Simulation summary

B3LYP gives Cd4Zn4S3Se5 (P3m1, trigonal) a calculated max. energy gap near EF of 2.028 eV and a calculated E_gap (HOMO-LUMO) of 2.028 eV.
As measured, MgO2 (Pa-3) has an optical gap of 4.41 eV (nanostructure, UV-Vis absorption). GW (G₀W₀@r2SCAN) gives a substitutional cadmium impurity at the magnesium site (Cd(Mg)) in MgO2 (Pa-3, cubic) (1 in 16) a calculated max. energy gap near EF of 7.053 eV and a calculated E_gap (HOMO-LUMO) of 7.053 eV.
r2SCAN-L gives the neutral potassium vacancy (Vac(K)) in KVCl6 (F-43m, cubic) (32-atom cell) a calculated max. energy gap near EF of 0.814 eV and a calculated E_gap (HOMO-LUMO) of 0.000 eV.
HISS gives a substitutional scandium impurity at the lutetium site (Sc(Lu)) (site 2 of 2) in Lu2TaNbO8 (P2, monoclinic) (1 in 4) a calculated max. energy gap near EF of 6.167 eV and a calculated E_gap (HOMO-LUMO) of 6.167 eV.
HSE06 predicts that the neutral germanium vacancy (V(Ge)) (site 1 of 3) in PbGe4O9 (C2, monoclinic) (28-atom cell) has a calculated max. energy gap near EF of 2.572 eV, a calculated E_gap (HOMO-LUMO) of 0.357 eV, a total spin moment ms of the cell of 0.000 μB and a largest atomic spin magnetic moment of 0.336 μB.
optB88-vdW gives CsNiC3N3S3 (P2_1/c, monoclinic) (remark: doubtful) a calculated max. energy gap near EF of 1.494 eV.
MN15 gives Pb substituting for Sn (site 1 of 2) in MgHgSn2As4 (I-4) (1 in 8) a calculated max. energy gap near EF of 1.164 eV and a calculated E_gap (HOMO-LUMO) of 1.164 eV.
PBEsol gives a substitutional hafnium impurity at the tungsten site (Hf(W)) in scheelite-type BaWO4 (I4_1/a, tetragonal) (1 in 8) a calculated max. energy gap near EF of 4.211 eV and a calculated E_gap (HOMO-LUMO) of 0.000 eV.